DFT results

Calculations on Gd-doped wurtzite Al0.75Sc0.25N with Gd on 16.7% of cation sites (stress-free, one quasi-random Al28Sc12Gd8N48 cell, uniform polarization reversal through the layered hexagonal structure) with LDA (remark: not checked against measurements) yield a switching barrier of 99.3 meV per formula unit and an energy of the reversed state relative to the start, with the dopants left in place of -2.1 meV per formula unit. With r²SCAN, we obtain for a Ga atom (bonded to 5 O; 2.37 Å from the defect) at an O vacancy (charge +2; the missing O was bonded to 3 Ga; nearest metals Ga at 1.8 Å, Ga at 2.2 Å, Ga at 2.4 Å, Ga at 2.4 Å and Ga at 3.2 Å) in amorphous Ga2O3 (remark: such values missed their lab check; a learned potential made the glass; includes a lasting rearrangement of the glass) a quadrupole coupling C_Q of ⁷¹Ga of 23.4 MHz and a field-gradient asymmetry η of 0.24. Calculations on a C atom (in a molecule with no bond to the surface; bonded to H, 2 C and Ru; C-C 1.42 Å, C-Ru 2.22 Å; one of 6 alike) of intact adsorbed (benzene)(1,3-cyclohexadiene)ruthenium on a-SiO2 functionalized with OH at 4.1 groups/nm² (coverage 0.69 per nm²) with PBEsol ΔSCF on r2SCAN+rVV10 geometries (remark: not checked against measurements; one small patch, and a learned potential made the glass; the surface is metastable, as it has a lower form) yield a core-level C 1s binding-energy shift (relative to C bonded to H, 2 C and Ru in gaseous Ru(C6H6)(chd), 1.42, 1.42 and 2.21 Å from its heavy neighbours) of -0.12 eV. Calculations on H_i near the a-Al2O3/a-InGaZn4O7 interface (3.9 Å into the amorphous InGaZn4O7 from interface 2, bonded to 1 O at charge +1, bonded to 1 In + 1 Zn at charge -1) with TASK (remark: one site in one model; shallow levels aren't counted; includes a wider rearrangement of the stack; its depth differs with its charge) yield a stable charge across the gap of amorphous InGaZn4O7 of 1 e. Calculations on the gas-phase protolysis MoO2Cl2 + H2O2 → MoO2(OOH)Cl + HCl with PBE0-D3(BJ)//ωB97X-D3(BJ) (remark: the same calculation in ωB97M-V missed its lab check on activation energies) yield an activation enthalpy at 298 K (from separated reactants, singlet path) of 40.4 kJ/mol. Calculations on AlFI adsorbed on Al-terminated γ-TiAl(110) with rev-vdW-DF2 yield a net Bader charge on the adsorbate of -0.78 e, a work function change on adsorption (one adsorbate per 1.37 nm²) of 0.33 eV and a highest harmonic wavenumber of the adsorbate of 480 cm-1. Calculations on CH3C(CH3)NCCHN(a) → CH3C(CH2)NCCHN(a) + H(a) on CoSi(100)-Co/Si with harmonic transition-state theory on optB88-vdW//rev-vdW-DF2 (remark: the same calculation in rev-vdW-DF2 missed its lab check on barriers) yield a log10 of the forward rate constant in s⁻¹ (200 °C) of 6.8, a log10 of the forward rate constant in s⁻¹ (300 °C) of 7.8, a log10 of the forward rate constant in s⁻¹ (400 °C) of 8.5 and a log10 of the backward rate constant in s⁻¹ (300 °C, per site at unit coverages) of 8.4. With r2SCAN+rVV10//rev-vdW-DF2, we obtain for copper(II) oxide (No. 131) (remark: open d shells are described poorly without a U; only collinear orders in a small cell were searched) a net magnetic moment per formula unit of 0.00 μB and a largest atomic moment of 0.54 μB. Experiment gives CuO (C2/c) an ordered moment of 0.64 μB (for Cu).